Simulation summary

As measured, SbSeI (Pnma) has a formation enthalpy of -22.3 kcal/mol (vapour pressure measurement). SbSeI (Pnma) was studied in r2SCAN+D4, where its formation energy per atom equals -0.36 eV atom⁻¹. As measured, SnSb2Te4 (R-3m) has a volume of 31.94 Å³/atom (diffraction). rhombohedral SnSb2Te4 (R-3m) was studied in DFT-PBE, where its atomic volume equals 33.9 A^3/atom.